{"compound": "Co₃Pd₅", "space_group": "Pmm2, orthorhombic", "method": "PBEsol", "N(E) within ~0.2 eV of EF [states/eV per atom]": 1.106, "spin polarisation near the Fermi level [%]": -58.73, "maximum spin magnetic moment on a single atom [Bohr magnetons]": 1.974}
{"compound": "D03 Mn₃Ga", "method": "PBEsol", "atomic volume [Å³ per atom]": 11.6}
{"compound": "LiAlSiGeO₆", "space_group": "P2, monoclinic", "method": "evGW0@r2SCAN", "calculated energy gap [eV]": 7.92}
{"compound": "Cu2SnTe3", "space_group": "Cmc21", "method": "r2SCAN", "largest Te–ligand distance in the first coordination shell [Å]": 2.878}
{"compound": "Y₂CoNi₄Si₃", "space_group": "P4̄m2, tetragonal", "system": "ε_[100] = +1%, uniaxial", "method": "r2SCAN", "atomic volume [Å³ per atom]": 14.8}
{"compound": "In4NAs2Sb", "space_group": "P-4m2", "method": "r2SCAN0", "remark": "doubtful: the k-mesh, or the interpolation on it, may be too coarse", "calculated direct band gap [eV]": 0.388}
{"compound": "rock-salt InP", "space_group": "Fm-3m", "observed": "InP (F-43m): volume = 25.27 Å³/atom (diffraction)", "method": "r2SCAN", "atomic volume [Å³ per atom]": 20.7}
{"compound": "TiCu3", "space_group": "Pm-3m", "system": "on the lattice of TiPd3", "method": "HISS", "remark": "doubtful", "elastic stiffness constant C11 [GPa]": 19.22, "elastic stiffness constant C12 [GPa]": 101.9, "elastic stiffness constant C44 [GPa]": -60.95}
{"compound": "NbMoCo4", "space_group": "F-43m", "method": "r2SCAN", "atomic volume [Å³ per atom]": 12.1}
{"compound": "CeFe₂In₃", "space_group": "P6/mmm, hexagonal", "method": "PET-OMat-S (machine-learned potential)", "bulk modulus B [GPa]": 71}
{"compound": "Hf₂VS₂Se₄", "space_group": "P3̄m1, trigonal", "system": "ε_[0001] = -1.6%, uniaxial", "method": "PBEsol+DMFT", "largest long-lived d-shell local moment in the paramagnetic state [Bohr magnetons]": 1.028, "largest instantaneous d-shell magnetic moment [Bohr magnetons]": 2.005, "ratio of the quasiparticle effective mass to the band mass": 1.960}
{"compound": "Ag₂CdGeSe₃Te", "space_group": "Cm, monoclinic", "system": "ε_[100] = +1%, uniaxial", "method": "HSE06", "largest Ag–ligand distance in the first coordination shell [Å]": 2.778, "mean lateral strain ε_lat [%]": -0.332}